[HSE06] Mo2O3 (R-3c): DOS near E_F (about ±0.2 eV) = 0.110 states/eV per atom
[MACE-MPA-0 (machine-learned potential)] RuRh7Pt4 (P-3m1): bulk modulus = 270 GPa
[r²SCAN] ZnCd5S2Te4 (P1), Sb_Te center (site 3 of 4), 1/8 substitution: substitutional energy = 1.6 eV
[HSE06] PtCo8Rh2 (C2/m) (remark: doubtful: the run may have ended in a false, metastable or unconverged electronic or spin state): net spin moment = 1.7 μB/atom
[TM] Ga3Ni4Hf (P4/mmm): DOS near E_F (about ±0.4 eV) = 0.525 states/eV per atom
[PET-OMAD-S (machine-learned potential)] Al7InPAs7 (Cm), neutral v_As center (site 1 of 5), 32-atom simulation cell, with respect to the elemental phases: ΔE_f = 3.6 eV
[PBEsol] AlCr4Te8 (F-43m) (remark: without LO-TO splitting): highest phonon wavenumber at q = 0 (without LO–TO splitting) = 299 cm⁻¹
[r²SCAN] PtZrGe(11-20) surface (P63mc), film 6.4 angstroms in thickness: nearest-neighbor distance averaged over all atoms = 2.590 angstrom, slab thickness d between the centres of the outermost atoms = 4.861 angstrom, smallest interatomic separation = 2.523 angstrom
[r2SCAN-L] GaZr4N2S (P-6m2), Bi_Zr center (site 2 of 2), 1/16 substitution: DOS near E_F (about ±0.4 eV) = 0.393 states/eV per atom
[PBEsol] Zn6Ir2Mg, thin (11-20)-oriented layer, ~7 Å slab cut parallel to {10-10} of the hexagonal parent structure, with In occupying the outermost Zn sites: DOS near E_F (about ±0.2 eV) = 0.413 states/eV per atom
[r2SCAN+SOC] Mo2W2Nb3(10-11) surface (R-3m), film 7.7 angstroms in thickness (remark: doubtful: it includes the strain energy of another functional's geometry): surface formation energy = 3.4 J m-2
[r2SCAN+rVV10] n = 3 Ruddlesden–Popper Ti3Sr4O10, In_Sr center (9-fold site), with 12.5% indium: calculated max. energy gap near E_F = 2.574 eV, calculated ε(lowest unoccupied) − ε(highest occupied) = 0.000 eV; vs experiment: Ti3Sr4O10 (I4/mmm): band gap 3.39 eV (film, 49.3 nm, in the basal plane, ellipsometry and reflectivity)